DFT results

Crystal  Symmetry  Case  measured  Method  Remark  Result
Ta2MnS2Se4  P3m1  spins alternating (10-10) planes  -  r2SCAN+rVV10  doubtful: it includes the strain energy of another functional's geometry  energy referenced to the solution from a ferromagnetic initial guess -217.0 meV per Mn atom
Ca₂AuP  R3m  -  -  N12  -  E_f -0.71 eV per atom
B2 NiTi  -  at a pressure of 8 GPa  NiTi (P21/m) at ambient pressure: volume 13.68 Å³/atom (diffraction)  vdW-DF-cx  -  average volume per atom 12.6 A^3/atom
LiNdSe₂  R-3m  -  -  DFT-PBEsol  -  ρ 5.481 g/cm³; mean NN distance 2.850 Å; unit cell dimension a 4.133 Å; length of lattice vector c 18.99 Å; average distance from the Li site to its 6 nearest neighbors 2.836 Å